Calculated properties

[r²SCAN+rVV10] Tl2PbThSe4 (P2/m): calculated least direct gap = 1.64 eV, calculated band gap with spin-orbit coupling = 0.95 eV
[HSE06] FrGdCdTe3 (Cmcm): calculated least direct gap = 2.27 eV, calculated band gap with spin-orbit coupling = 1.88 eV
[HSE06] Fr2CuAsI6 (Fm-3m): calculated least direct gap = 1.47 eV, calculated band gap with spin-orbit coupling = 0.45 eV, calculated least direct gap with spin-orbit coupling = 1.17 eV
[HSE06] TlCdTeCl (P3m1): calculated least direct gap = 2.52 eV, calculated band gap with spin-orbit coupling = 2.18 eV, calculated least direct gap with spin-orbit coupling = 2.18 eV
[HSE06] Na2CoAuO4 (Amm2): calculated least direct gap = 3.53 eV, calculated band gap with spin-orbit coupling = 3.46 eV
[HSE06] DyPaS4 (P2/m) (remark: 4f levels left out): calculated least direct gap = 2.63 eV, calculated band gap with spin-orbit coupling = 2.16 eV, calculated least direct gap with spin-orbit coupling = 2.42 eV
[HSE06] CdMnInCl5 (C2/c): calculated least direct gap = 3.85 eV
[r²SCAN+rVV10] RbSbH2Br8 (P-1): calculated least direct gap = 1.49 eV, calculated band gap with spin-orbit coupling = 1.31 eV
[HSE06] KTl2F3 (Immm): calculated least direct gap = 3.83 eV, calculated band gap with spin-orbit coupling = 3.61 eV, calculated least direct gap with spin-orbit coupling = 3.62 eV
[HSE06] LiPr(CO3)2 (C2/c) (remark: 4f levels left out): calculated least direct gap = 6.97 eV
[HSE06] AgNi(SO4)F (P-1): calculated least direct gap = 4.88 eV
[HSE06] NaCe3S6 (Cmc21): calculated least direct gap = 0.57 eV
[HSE06] Cs2EuP4O12 (I-4): calculated least direct gap = 3.18 eV
[HSE06] PbTa2V2O11 (R-3m): calculated least direct gap = 4.14 eV, calculated band gap with spin-orbit coupling = 4.03 eV, calculated least direct gap with spin-orbit coupling = 4.03 eV; vs experiment: PbTa2V2O11 (Cm): band gap 2.24 eV (powder, UV-vis diffuse reflectance)
[HSE06] Na2Ba2BiSb (P-6m2): calculated least direct gap = 1.09 eV, calculated band gap with spin-orbit coupling = 0.35 eV, calculated least direct gap with spin-orbit coupling = 0.77 eV
[r²SCAN+rVV10] K2PrNdSe4 (P2/m) (remark: 4f levels left out): calculated least direct gap = 2.15 eV
[r²SCAN+U] Fr2CoF5 (Pmmm): calculated least direct gap = 2.44 eV, calculated band gap with spin-orbit coupling = 2.38 eV
[r2SCAN] PdTiF6 (R-3): calculated least direct gap = 2.38 eV
[HSE06] C14H9Cl3N2OS (P-1): calculated least direct gap = 4.07 eV, calculated band gap with spin-orbit coupling = 4.06 eV
[HSE06] C10H7FN2O2 (P21): calculated least direct gap = 3.30 eV, calculated band gap with spin-orbit coupling = 3.22 eV
[HSE06] Ag3Ni2F7 (I4/mmm): calculated least direct gap = 3.48 eV
[r²SCAN+U] Sr3CoRhO6 (C2/c): calculated least direct gap = 0.36 eV
[HSE06] Cd3(BO3)2 (P-1): calculated least direct gap = 3.59 eV, calculated band gap with spin-orbit coupling = 3.35 eV
[r²SCAN+U] BaCo(PO4)2 (R-3): calculated least direct gap = 1.49 eV